First-principles data

Within DFT (r2SCAN), BaFe$_2$C$_2$ (space group I4/mmm) is found to have a calculated bandgap of 0.00 eV.

Within hybrid DFT (HSE06), TiV$_3$ (space group Fm$\bar{3}$m) is found to have a calculated bandgap of 0.00 eV.

Within hybrid DFT (HSE06), ZrTi$_2$Al$_4$ (space group I4/mmm) is found to have a calculated bandgap of 0.00 eV.

GeSb$_2$Se$_4$ (space group R$\bar{3}$m) (uniaxially strained by -2.25% along [0001], zero transverse strain) was studied in rVV10, where its calculated bandgap equals 0.00 eV.

Within hybrid DFT (HSE06), AgAu$_2$TlTiS$_4$ (space group P$\bar{4}$2m) is found to have a calculated bandgap of 1.93 eV.

ScAl2N3 (space group P-6m2) (+1.5% uniaxial strain along [1-100], other dimensions held) was studied in DSH, where its calculated bandgap equals 3.94 eV.

Within DFT-LDA, TiAuB (space group Cmcm) is found to have a calculated bandgap of 0.00 eV.

Within hybrid DFT (HSE06), Al$_4$AsSb$_3$ (space group I$\bar{4}$2m) (with the lattice vectors of Ga$_4$AsSb$_3$) is found to have a calculated bandgap of 1.65 eV.

zircon-type bismuth vanadium tetraoxide (uniaxial strain ε = +1.5% along [001]) was studied in r²SCAN50, where its calculated bandgap equals 6.62 eV.

Within hybrid DFT (HSE06), magnesium boronitride (Mg$_3$BN$_3$) (space group P6$_3$/mmc) (biaxial ε$_∥$ = +0.8%, (10$\bar{1}$0) plane) is found to have a calculated bandgap of 2.59 eV.

Ag$_2$PbSTe$_2$ (space group Cmc2$_1$) (with the lattice vectors of Ag$_2$GeSTe$_2$) was studied in HISS, where its calculated bandgap equals 0.00 eV.

Within hybrid DFT (HSE06), YAgAu$_2$ (space group P4/mmm) is found to have a calculated bandgap of 0.00 eV.

Ba$_2$CaF$_6$ (space group Immm) (with the lattice vectors of Ba$_2$PbF$_6$) was studied in DFT (r2SCAN), where its calculated bandgap equals 6.99 eV.

InGaBP3 (space group P3m1) (+0.5% biaxial strain in the (0001) plane) was studied in mTASK, where its calculated bandgap equals 0.87 eV.

Within rVV10, K2NiF4-type Ba$_2$ZrO$_4$ is found to have a calculated bandgap of 3.14 eV.

Y$_2$B (space group R$\bar{3}$m) (with the lattice vectors of Y$_2$C) was studied in hybrid DFT (HSE06), where its calculated bandgap equals 0.00 eV.

Ca$_5$TeSe$_4$ (space group Immm) was studied in DFT (PBEsol), where its calculated bandgap equals 1.57 eV.

Within SOGGA11, YSc$_2$Al$_2$N$_5$ (space group I4/mmm) is found to have a calculated bandgap of 0.24 eV.

Ca$_3$MgN (space group Pm$\bar{3}$m) was studied in hybrid DFT (HSE06), where its calculated bandgap equals 0.00 eV.

Sn$_7$Ge$_3$Pb$_2$ (space group P3m1) was studied in DFT-LDA, where its calculated bandgap equals 0.00 eV.

Within sX-LDA, Li3Sb (space group Pm-3n) is found to have a calculated bandgap of 0.64 eV. Experimentally, Li3Sb (hexagonal, P63/mmc) has a band gap of 1.0 eV (n-type).

Within hybrid DFT (HSE06), MgO2 (space group Pnnm) is found to have a calculated bandgap of 5.65 eV. In experiments on MgO2 (Pa-3), the optical gap is 4.41 eV (nanostructure, UV-Vis absorption).

Within optB88-vdW, HfZrRu2Sb2 (space group P-4m2) (+2.4% uniaxial strain along [110]) is found to have a calculated bandgap of 0.00 eV.

InGa5As3Sb3 (space group P3m1) was studied in DFT (PBEsol), where its calculated bandgap equals 0.00 eV.